Calculations on AuS₂Sb in Pnma, no. 62 with SevenNet-0+D3(BJ) (machine-learned potential) yield a volume of 23.1 Å3/atom.
With PBEsol, we obtain for AgGaO₂ in I-42d, no. 122 (uniaxial [110] strain of +2.4%) a volume of 13.4 Å3/atom. Experiment gives unstrained AgGaO2 (Pna21) a volume of 13.59 Å³/atom (293 K, diffraction).
Calculations on AgBaPdZn in R3m, no. 160 with MACE-MPA-0 (machine-learned potential) yield a volume of 25.6 Å3/atom.
With HISS, we obtain for BiRhSe in P2₁3, no. 198 a volume of 20.7 Å3/atom.
With HSE06, we obtain for AlBe₂CuTe₄ in I-42m, no. 121 (at 3 GPa) a volume of 23.8 Å3/atom.
Calculations on AgCuSe₄SiZn in I-4, no. 82 with LDA yield a volume of 21.7 Å3/atom.
With HSE06, we obtain for GaPd₂Sc in P6₃/mmc, no. 194 a volume of 17.1 Å3/atom. In experiments on GaPd2Sc (Fm-3m), the volume is 15.97 Å³/atom (diffraction).
With HSE06, we obtain for Ti3Au2Pb in P4/mmm a volume of 19.0 Å3/atom.
With PET-OMAD-S (machine-learned potential), we obtain for Ge₂La₂ScZr in Immm, no. 71 (at 8 GPa) a volume of 22.2 Å3/atom.
With LDA, we obtain for Al₄GaN₂P₃ in I-4m2, no. 119 a volume of 15.4 Å3/atom.
Calculations on KNaMg2As2 in P4mm with PET-OMAD-S (machine-learned potential) yield a volume of 24.7 Å3/atom.
Calculations on Al3NP2 in Imm2 (at 15 GPa) with vdW-DF2 yield a volume of 15.4 Å3/atom.
Calculations on SiSn in P-6m2, no. 187 (at 2 GPa) with PBEsol yield a volume of 26.0 Å3/atom.
With WC, we obtain for CdHgSTe in Pmm2, no. 25 (under biaxial strain of -0.8% in the (001) plane) a volume of 29.9 Å3/atom.
With PBEsol, we obtain for As₃Ga₃In₃PSb₂ in Cm, no. 8 a volume of 26.7 Å3/atom.
Calculations on Fe2Pd3Cu in P4/mmm with HSE06 yield a volume of 14.2 Å3/atom.
With PET-OMat-S (machine-learned potential), we obtain for isoferroplatinum (FePt₃) (remark: not the ground state) a volume of 14.9 Å3/atom. Measurements on it find a volume of 14.42 Å³/atom (diffraction).
Calculations on InNO₂Zn₂ in Cmc2₁, no. 36 with r²SCAN-L yield a volume of 13.2 Å3/atom.
With SevenNet-0 (machine-learned potential), we obtain for GaZn₃Zr₂ in Pmm2, no. 25 a volume of 17.5 Å3/atom.
With r²SCAN+SOC, we obtain for AsGa a volume of 22.7 Å3/atom. In the lab, it shows a volume of 22.59 Å³/atom (diffraction).
With LDA, we obtain for Nb₄Ni in Fmmm, no. 69 a volume of 15.8 Å3/atom.
With Stillinger-Weber (force field), we obtain for Cd₄HgS₆Zn in P3m1, no. 156 a volume of 23.9 Å3/atom.
Calculations on CuMnO₆Sr₄ in C2/m, no. 12 with HSE06 yield a volume of 15.0 Å3/atom.
With PET-MAD-S 1.6+D3(BJ) (machine-learned potential), we obtain for tetragonal BiOBr in P4/nmm a volume of 20.8 Å3/atom. When it is measured, the volume is 20.64 Å³/atom (diffraction).
Calculations on 4H-Ag in P63/mmc (-1.2% uniaxial strain along [11-20]) with HSE06 yield a volume of 17.7 Å3/atom. As measured, unstrained Ag (P63/mmc) has a volume of 18.04 Å³/atom (diffraction).
Calculations on Ta3HfV2C6 in P4mm with r²SCAN+SOC yield a volume of 10.7 Å3/atom.
With r²SCAN, we obtain for TaRuAgNi in Pmmm a volume of 14.4 Å3/atom.
Calculations on Al₂Ga₂STe₅ in Cm, no. 8 with r²SCAN+D3(BJ) yield a volume of 28.2 Å3/atom.
With vdW-DF-cx, we obtain for Se₃Sn₂ in C2/m, no. 12 a volume of 25.4 Å3/atom.
Calculations on Ba₂Br₂CaClSb in P4/mmm, no. 123 with r²SCAN yield a volume of 40.3 Å3/atom.
With PBEsol, we obtain for Co₃NiSi₈ in Pm-3m, no. 221 (under biaxial strain of +3% in the (110) plane) a volume of 13.0 Å3/atom.
With r²SCAN+D3(BJ)-ATM, we obtain for CuGaTe₄Zn₂ in I-42m, no. 121 a volume of 27.5 Å3/atom.